{"formula": "ordered Mg₀.₂₅Zn₀.₇₅O", "sg": "Pm", "xc": "PBEsol+U", "calculated band gap [eV]": 1.9, "experiment": "Mg0.25Zn0.75O (alloy, wurtzite, P63mc): band gap 3.8 eV (film, 300 K, optical absorption)"}
{"formula": "Mn₅FeAl₃", "sg": "Fmm2", "xc": "DFT-HSE06", "calculated band gap [eV]": 0.0}
{"formula": "powellite (CaMoO₄)", "case": "under biaxial strain of +2% in the (110) plane", "xc": "rSCAN", "calculated band gap [eV]": 3.7, "experiment": "unstrained CaMoO4 (tetragonal scheelite, I41/a): band gap 3.79 eV (powder, UV-vis diffuse reflectance)"}
{"formula": "ordered Ga₀.₅Al₁.₅NP", "sg": "Pm", "case": "+1.5% [001] uniaxial strain", "xc": "evGW@r²SCAN", "calculated band gap [eV]": 2.0}
{"formula": "TiAuGa", "sg": "F-43m", "case": "under biaxial strain of -3.6% in the (001) plane", "xc": "MS2", "calculated band gap [eV]": 0.5}
{"formula": "L21 Cu2ZnAl", "sg": "Fm-3m", "xc": "DFT-r2SCAN", "calculated band gap [eV]": 0.0}
{"formula": "InSb₃STe₂Se₃", "sg": "Cm", "xc": "GW (G₀W₀@HSE06)", "calculated band gap [eV]": 0.7}
{"formula": "RbNaS", "sg": "P4/nmm", "xc": "DFT-HSE06", "calculated band gap [eV]": 3.4}
{"formula": "ordered Cd₀.₈Zn₀.₂Se", "sg": "R-3m", "xc": "DFT-r2SCAN", "calculated band gap [eV]": 0.0}
{"formula": "LuAlO3", "sg": "R32", "case": "on the lattice of GaAlO3", "xc": "DD-PBE0", "calculated band gap [eV]": 8.0}
{"formula": "ZnAl₂Se₄", "sg": "I-42m", "case": "under biaxial strain of +2% in the (110) plane", "xc": "HISS", "calculated band gap [eV]": 3.3, "experiment": "ZnAl2Se4 (I-4): band gap 3.52 eV (at 13 K, by optical spectroscopy, on a single crystal)"}
{"formula": "HfCuPd₃Zn", "sg": "R3m", "case": "lattice fixed to that of HfMn₃CuZn", "xc": "DFT-HSE06", "calculated band gap [eV]": 0.0}
{"formula": "ZrNi₄Ga", "sg": "F-43m", "xc": "DFT (LDA)", "calculated band gap [eV]": 0.0}
{"formula": "CsIF6", "sg": "R-3", "case": "-2% biaxial strain in the (10-10) plane", "xc": "HISS", "calculated band gap [eV]": 5.8}
{"formula": "AgHS", "sg": "Aem2", "case": "under biaxial strain of -1.5% in the (100) plane", "xc": "LC-ωPBE", "calculated band gap [eV]": 8.0}
{"formula": "ordered Mg₀.₅Cd₀.₅Te", "sg": "P-4m2", "case": "biaxially strained by +2.4% in the (001) plane, cell otherwise fixed", "xc": "GW (G₀W₀@r²SCAN)", "calculated band gap [eV]": 2.5}
{"formula": "CdInAsS", "sg": "R3m", "case": "+1.5% uniaxial deformation along [0001], cell otherwise fixed", "xc": "DFT-HSE06", "calculated band gap [eV]": 0.8}
{"formula": "ZrS3", "sg": "P21/m", "case": "-1.5% uniaxial strain along [010]", "xc": "GFN1-xTB (tight binding)", "remark": "doubtful: it relaxed to a cell whose proportions differ from the given one's by over 8%", "calculated band gap [eV]": 1.0, "experiment": "unstrained ZrS3 (ZrSe3 type, P21/m): optical gap 2.2 eV (optical absorption)"}
{"formula": "PbZn₃Te₄", "sg": "R3m", "case": "lattice fixed to that of HgZn₃Te₄", "xc": "WC", "calculated band gap [eV]": 0.5}
{"formula": "LaFe2Si", "sg": "R-3m", "xc": "DFT-HSE06", "calculated band gap [eV]": 0.0}
{"formula": "Sb₂SeSTe", "sg": "Cc", "xc": "WC", "calculated band gap [eV]": 1.0}
{"formula": "MgCu3B", "sg": "P63/mmc", "xc": "DFT-PBEsol", "calculated band gap [eV]": 0.0}
{"formula": "LiZn₂AlO₄", "sg": "I-42m", "xc": "DD-RSH-CAM", "calculated band gap [eV]": 6.4}
{"formula": "Cu2InGaS4", "sg": "I-4", "case": "-1.5% uniaxial strain along [110]", "xc": "DFT-HSE06", "calculated band gap [eV]": 1.7}
{"formula": "Zr₄GaN₂S", "sg": "P-6m2", "xc": "DFT-r2SCAN", "calculated band gap [eV]": 0.0}
{"formula": "PbZrO₃", "sg": "Cm", "xc": "DFT-HSE06", "calculated band gap [eV]": 3.6}
{"formula": "Be₃Hg₂ZnS₆", "sg": "P3m1", "case": "biaxially strained by -3.6% in the (0001) plane, cell otherwise fixed", "xc": "DFT-HSE06", "calculated band gap [eV]": 0.8}
{"formula": "ordered AlAs₀.₅Sb₀.₅", "sg": "Pmm2", "xc": "DFT (LDA)", "calculated band gap [eV]": 0.5}
{"formula": "MgHfN₂", "sg": "I4₁/amd", "xc": "WC", "calculated band gap [eV]": 0.7}
{"formula": "CdGa", "sg": "P-6m2", "xc": "DFT-HSE06", "calculated band gap [eV]": 0.0}
{"formula": "CaNi₄S₈", "sg": "R-3m", "xc": "DFT-HSE06", "calculated band gap [eV]": 0.0}
{"formula": "CaFe2O4-type SrIn₂O₄", "xc": "DFT-HSE06", "calculated band gap [eV]": 3.5, "experiment": "band gap 3.6 eV (tunnel structure)"}